DFT results

rhombohedral ordered In₀.₅Ga₀.₅N in R3m, #160 was studied in PET-MAD-S 1.6 (machine-learned potential), where its V/N equals 13.5 Å^3/atom.

Within DFT (PBE), hexagonal MoP ((0001) biaxial strain, ε = -1.6%) is found to have a V/N of 14.2 Å^3/atom. In the lab, unstrained MoP (P-6m2) shows a volume of 14.35 Å³/atom (diffraction).

Within EAM (force field), rhombohedral Au₄Co₂Fe in R3̄m, #166 is found to have a V/N of 14.6 Å^3/atom.

Within SevenNet-0 (machine-learned potential), trigonal Ir₃PdSi₂ in P3̄m1, #164 (external pressure of 3 GPa) is found to have a V/N of 14.1 Å^3/atom.

orthorhombic Al₄Ti₂W₃ in C222, #21 was studied in MACE-MPA-0 (machine-learned potential), where its V/N equals 15.6 Å^3/atom.

CuAu-ordered Ga₀.₅In₀.₅Sb in P4̄m2, #115 was studied in PET-OMAD-S (machine-learned potential), where its V/N equals 31.5 Å^3/atom.

theta-Al₂O₃ ((001) biaxial strain, ε = -1.6%) was studied in rigid-ion Morse (force field), where its V/N equals 8.8 Å^3/atom. As measured, unstrained Al2O3 (C2/m) has a volume of 9.37 Å³/atom (diffraction).

orthorhombic NbTi₃Si₂Ge₂ in Pmmm, #47 (external pressure of 16 GPa) was studied in DFT (r2SCAN), where its V/N equals 14.1 Å^3/atom.